Simulation summary

* ZrTi<sub>2</sub>Se<sub>6</sub>, 2D form: r2SCAN electron affinity (EA) 5.38 eV
* Cd<sub>2</sub>SSe [R-3m], (11-20) face, 8.0 Å thick: PBE electron affinity (EA) 4.92 eV
* ScAlN<sub>2</sub> [P4/mmm], (110) face, 8.6 Å thick: PBE electron affinity (EA) 2.31 eV
* beta-cristobalite SiO<sub>2</sub> [I-42d], (110) face, 8.9 Å thick: revPBE+D3(BJ) electron affinity (EA) 4.29 eV [experiment: SiO2 (amorphous): electron affinity = 0.9 eV (298 K)]
* orthorhombic LiNO2 [Imm2], (010) surface, 12.9 Å film: PBE electron affinity (EA) 5.16 eV
* In<sub>2</sub>TeSe [Cm], 2D form, layer count 2: PBE+D3(BJ) (remark: doubtful) electron affinity (EA) 4.26 eV
* karrooite (MgTi<sub>2</sub>O<sub>5</sub>) [Cmcm], (001) face, 10.1 Å thick: rev-vdW-DF2 electron affinity (EA) 4.28 eV
* WMo<sub>3</sub>O<sub>12</sub> [Cm], 2D form, layer count 2: HSE06@PBE (remark: doubtful) electron affinity (EA) 7.02 eV
* Cd<sub>2</sub>SeTe [R3m], (11-20) face, 4.5 Å thick: PBEsol electron affinity (EA) 3.61 eV
* Pt<sub>3</sub>SSe<sub>5</sub> [R3], 2D form, 1-layer: PBE+D3(BJ) (remark: doubtful) electron affinity (EA) 4.43 eV
* InGaAs<sub>2</sub> [Pmn2<sub>1</sub>], (100) face, 12.4 Å thick: PBEsol electron affinity (EA) 4.11 eV
* TlBiTe<sub>2</sub>, (11-20)-oriented slab, thickness ≈ 11 Å, Lu substituted for the outermost Bi: PBEsol electron affinity (EA) 4.04 eV
* GeSb<sub>2</sub>Te<sub>4</sub>, 2D form: HSE06@PBE (remark: doubtful) electron affinity (EA) 4.04 eV
* MgZnO<sub>2</sub> [R-3m], (10-10) face, 4.3 Å thick: PBE electron affinity (EA) 3.18 eV
* hexagonal CdTe, (11-20) face, 13.8 Å thick: PBE0@PBE electron affinity (EA) 3.48 eV [experiment: CdTe (zinc blende, F-43m): electron affinity = 4.28 eV (300 K)]
* alpha-GeSe [Pnma], 2D form, 1-layer: rev-vdW-DF2 electron affinity (EA) 3.54 eV [experiment: GeSe (Pnma): electron affinity = 4.27 eV (ionisation energy less the band gap)]
* Al<sub>2</sub>NP [P3m1], (11-20) face, 3.5 Å thick: RPBE+D3 electron affinity (EA) 2.99 eV
* Ga<sub>4</sub>AlPAs<sub>4</sub> [Cm], (010) face, 6.0 Å thick: PBEsol electron affinity (EA) 4.97 eV
* Sn<sub>2</sub>GeSe<sub>6</sub>, 2D form: PBE+D3(BJ) electron affinity (EA) 5.47 eV
* Ga<sub>4</sub>AlAs<sub>4</sub>Sb [Imm2], (100) face, 4.1 Å thick: PBE electron affinity (EA) 3.87 eV
* GaAl<sub>4</sub>PSb<sub>4</sub> [R3m], (11-20) face, 6.4 Å thick: PBE electron affinity (EA) 4.75 eV
* Sc2TaNbO8 [Immm], (001) surface, 10.3 Å film: PBE electron affinity (EA) 4.94 eV
* Sb<sub>4</sub>SSe<sub>2</sub>Te<sub>3</sub> [Cm], 2D form, layer count 2: r2SCAN+D3(BJ) (remark: doubtful) electron affinity (EA) 4.65 eV
* SnSiO<sub>4</sub> [Cmmm], (010) face, 6.4 Å thick: PBE electron affinity (EA) 5.83 eV
* BPC<sub>2</sub> [P222<sub>1</sub>], (110) face, 14.3 Å thick: HSE06@PBE electron affinity (EA) 4.38 eV
* Mg3HgSTe3 [P3m1], (11-20) surface, 6.7 Å film: PBEsol electron affinity (EA) 3.61 eV
* SnGeSi<sub>4</sub> [Imm2], (010) face, H-terminated 12.0 Å slab: PBEsol electron affinity (EA) 3.75 eV
* SnSSe [Pmn21], sheet, 1 layer: PBE+D3(BJ) electron affinity (EA) 5.18 eV
* cubic ZnTe, (110) face, 19.3 Å thick: HSE06@PBE electron affinity (EA) 3.15 eV [experiment: ZnTe (zincblende, F-43m): electron affinity = 3.53 eV]
* Sr<sub>2</sub>MgB<sub>2</sub>S<sub>6</sub> [C2/m], (100) face, 4.8 Å thick: PBE electron affinity (EA) 1.93 eV
* Ge3Si [C2/m], (100) surface, 19.5 Å film, hydrogen-capped: vdW-DF electron affinity (EA) 3.80 eV
* CrOBr, sheet: PBE electron affinity (EA) 4.84 eV